Simulation summary

With PET-OMat-S (machine-learned potential), we obtain for monoclinic ordered Sr2Cd0.5Hg0.5As2 [Cm] (+1% biaxial strain in the (001) plane) a lowest ω_opt(Γ) (< 0 if imaginary) of 45.19 cm^-1.
Calculations on epsilon-FeSi with SCAN (remark: doubtful: it includes the strain energy of another functional's geometry) yield a relative energy E_rel vs. the CsCl-type polymorph of 50.40 meV atom⁻¹.
Calculations on β-Sn [I41/amd] (+1% uniaxial strain along [001], other dimensions held) with HSE06 yield a theoretical bandgap of 0.0 eV. Measurements on unstrained Sn (I41/amd) find a band gap of 0 eV (a metal, no gap).
Calculations on trigonal Ce2O2S [P-3m1] with PBEsol+SOC yield a density of electronic states g(E) within roughly 0.2 eV on either side of the Fermi level of 2.094 states/eV per atom, a largest local magnetic moment (spin contribution) of 0.802 μ_B and a maximum magnitude of the site-projected orbital moment of 0.659 μ_B.
Calculations on monoclinic SrO2 [C2/c] (-1.5% biaxial strain in the (001) plane) with PBEsol yield a cell volume per atom of 15 Å³ per atom. Measurements on unstrained SrO2 (I4/mmm) find a volume of 13.76 Å³/atom (diffraction).
With GAM, we obtain for 2H-AgAlO2 (remark: without LO-TO splitting) a highest optical phonon frequency at Γ of 733 cm^-1. In experiments on AgAlO2 (3-layer polytype, R-3m), the highest zone-centre phonon is 711 cm⁻¹ (powder, Raman).
Calculations on cubic HfNiCuIn [F-43m] with PBEsol yield a density of electronic states g(E) within roughly 0.2 eV on either side of the Fermi level of 0.421 states/eV per atom, an avg. Fermi velocity vF of 4.391 10⁵ m/s, a G_VRH of 58.50 GPa, an E_VRH of 155.5 GPa, a C11 of 194.8 GPa and a C12 of 129.8 GPa.
Calculations on rhombohedral In2Ga3Al2P7 [R3m] with r2SCAN yield a formation enthalpy of -0.5 eV/atom.
Calculations on orthorhombic WRu4Al3 [Pmmm] with PBEsol yield a bulk modulus K of 243 GPa.
With PBEsol, we obtain for trigonal RbKPtF6 [P312] a cell volume per atom of 20 Å³ per atom.
With r2SCAN, we obtain for rhombohedral Cs3WO3F3 [R3] a low-frequency dielectric constant of 8.
Calculations on tetragonal LiCuAl2Se4 [I-4] with PET-MAD-S 1.6+D3(BJ) (machine-learned potential) yield a cell volume per atom of 22 Å³ per atom.
Calculations on monoclinic ordered Zr1.5Ti0.5N2O [Cm] with MS-B86bl yield a theoretical bandgap of 1.6 eV.
With sX-LDA, we obtain for monoclinic Rb2KInBr4 [P2/m] (-1% uniaxial strain along [001]) a theoretical bandgap of 3.4 eV.
With PBEsol, we obtain for orthorhombic BaMgS2 [Cmcm] (remark: without LO-TO splitting) a highest optical phonon frequency at Γ of 407 cm^-1.
With PET-OMat-S (machine-learned potential), we obtain for tetragonal Y3ScCu4 [P4/mmm] (remark: without LO-TO splitting) a highest optical phonon frequency at Γ of 202 cm^-1.
With PET-MAD-S 1.6 (machine-learned potential), we obtain for CaLa2Ga [P4mm] a G_VRH of 13.82 GPa, an E_VRH of 35.69 GPa, a C11 of 41.98 GPa, a C12 of 13.98 GPa, a C13 of 26.96 GPa and a C33 of 40.54 GPa.
Calculations on cubic ZnTe [F-43m] (+1.2% uniaxial strain along [110]) with CHGNet 0.3.0+D3(BJ) (machine-learned potential) yield a total energy per atom referenced to zero strain of 0.204 meV atom⁻¹ and an axial stress under uniaxial loading (tensile positive) of 0.254 GPa.
Calculations on rhombohedral CoO [R3m] with PET-OMat-S (machine-learned potential) yield a cell volume per atom of 12 Å³ per atom. When CoO (Fm-3m) is measured, the volume is 9.68 Å³/atom (diffraction).
With r2SCAN, we obtain for orthorhombic CuPSe [Pnma] a cell volume per atom of 19 Å³ per atom.
With MACE-MPA-0 (machine-learned potential), we obtain for rhombohedral YSbO3 [R3m] a cell volume per atom of 18 Å³ per atom.
With rVV10, we obtain for HgNO2 [P21/c] (at 1.5 GPa) a lowest ω_opt(Γ) (< 0 if imaginary) of 18.43 cm^-1.
Calculations on AlB2-type ZrB2 with PBEsol yield a lowest ω_opt(Γ) (< 0 if imaginary) of 461.1 cm^-1.
With HSE06, we obtain for tetragonal TaPd2Ni [P4/mmm] (-3.6% biaxial strain in the (001) plane, other dimensions held) a theoretical bandgap of 0.0 eV.